Computed values

## Ti2AlN (P63/mmc), -2.4% biaxial strain in the (0001) plane, other dimensions held
r²SCAN results
theoretical energy band gap: 0.00 eV
observed: unstrained Ti2AlN (MAX phase, P63/mmc): band gap 0 eV (a metal, no gap)

## CdSnS2 (P4mm)
r2SCAN+rVV10 results
theoretical energy band gap: 0.00 eV

## SnSiO4 (F-43m, #216)
GW (G0W0 from PBE) results
theoretical energy band gap: 5.89 eV

## LiRbSO (P3m1, #156), on the lattice of KLiSO
HSE results
theoretical energy band gap: 1.91 eV

## KBiS2 (R-3m)
HSE06@PBE results
theoretical energy band gap: 2.14 eV
observed: optical gap 1.55 eV (at room temperature, by diffuse reflectance, on a powder)

## CoMn2SnO6 (cobalt manganese tin oxide) (R3, #146)
GGA-PBE results
theoretical energy band gap: 0.00 eV

## ScVZn2 (P4/mmm), spins ferromagnetic
DFT-LDA results
remark: doubtful: it relaxed to a cell whose proportions differ from the given one's by over 8%
theoretical energy band gap: 0.00 eV

## spinel Ni2ZnO4, no spin
r²SCAN results
theoretical energy band gap: 0.00 eV

## LaThRu6B4 (lanthanum thorium ruthenium boride) (P6/mmm, #191), -3% biaxial strain in the (10-10) plane, other dimensions held
DFT-LDA results
theoretical energy band gap: 0.00 eV

## MnCr2O4 (manganese chromium oxide) (I41md, #109)
HSEsol results
theoretical energy band gap: 3.80 eV
observed: MnCr2O4 (Fd-3m): band gap 2.5 eV (single crystal, 10 K, optical conductivity onset from reflectivity)

## Mo2W2S3Te5 (Pm, #6)
GW (G0W0 from PBE) results
theoretical energy band gap: 1.06 eV

## Hf2PtNiSi4 (hafnium platinum nickel silicide) (Pm, #6)
GGA-PBEsol results
theoretical energy band gap: 0.00 eV

## BeO (F-43m)
GW (G0W0 from PBE) results
theoretical energy band gap: 9.35 eV
observed: BeO (P63mc): band gap 10.6 eV

## Al2SeS, two-dimensional (2D) nanosheet
PW91 results
theoretical energy band gap: 2.04 eV

## intermetallic MnFe2Pd4Ni5 (P4mm, #99)
GGA-PBEsol results
theoretical energy band gap: 0.00 eV

## GeSi9C4 (Cm, #8), +0.5% biaxial strain in the (100) plane
optB88-vdW results
theoretical energy band gap: 0.00 eV

## NiMnP2S6 (C2, #5), -3.6% biaxial strain in the (001) plane
TASK results
theoretical energy band gap: 0.96 eV

## AuSbSe2 (P4mm, #99)
HSEsol results
theoretical energy band gap: 0.00 eV

## TlGeBrI2 (Cm)
GGA-PBE results
theoretical energy band gap: 1.47 eV

## SnHfCaBaO6 (F-43m, #216)
HSE06@PBE results
theoretical energy band gap: 5.66 eV

## WMoS2Se2 (P-6m2, #187)
PBE+D3(BJ) results
theoretical energy band gap: 0.57 eV
observed: WMoS2Se2 (alloy, P63/mmc): optical gap 1.74 eV (nanostructure, UV-Vis absorbance)

## InGaP2 (Pmn21), +2% uniaxial strain along [100], other dimensions held
GGA-PBEsol results
theoretical energy band gap: 0.90 eV
observed: unstrained In0.5Ga0.5P (alloy): band gap 1.99 eV (13 K, direct)

## intermetallic CoNi2Cu (P4mm, #99), -3% biaxial strain in the (001) plane, other dimensions held
GGA-PBE results
theoretical energy band gap: 0.00 eV

## wurtzite InP (P63mc)
GGA-PBEsol results
theoretical energy band gap: 0.63 eV
observed: InP (P63mc): band gap 1.42 eV (nanostructure, 300 K, photoluminescence)

## NaGaBiI (P63mc), on the lattice of InGaBiI
GGA-PBE results
theoretical energy band gap: 0.00 eV

## AlGa2AsSb2 (P3m1, #156), +1.5% biaxial strain in the (0001) plane, other dimensions held
GGA-PBEsol results
theoretical energy band gap: 0.00 eV

## γ-CuI
HSE results
theoretical energy band gap: 2.59 eV
observed: band gap 2.95 eV

## BiSb3SeTe5 (Cm, #8)
HSE03 results
theoretical energy band gap: 0.32 eV

## Hg2SeTe (R3m, #160), on the lattice of Cd2SeTe
B3LYP results
remark: doubtful: the k-mesh, or the interpolation on it, may be too coarse
theoretical energy band gap: 0.35 eV

## Sn2CS2 (I4/mmm)
HSE results
theoretical energy band gap: 0.00 eV

## Co5Cu (P-62m), +2.4% uniaxial strain along [1-100]
DFT-LDA results
theoretical energy band gap: 0.00 eV

## GeBi2Te4, two-dimensional (2D) nanosheet
HSE06@PBE results
theoretical energy band gap: 1.38 eV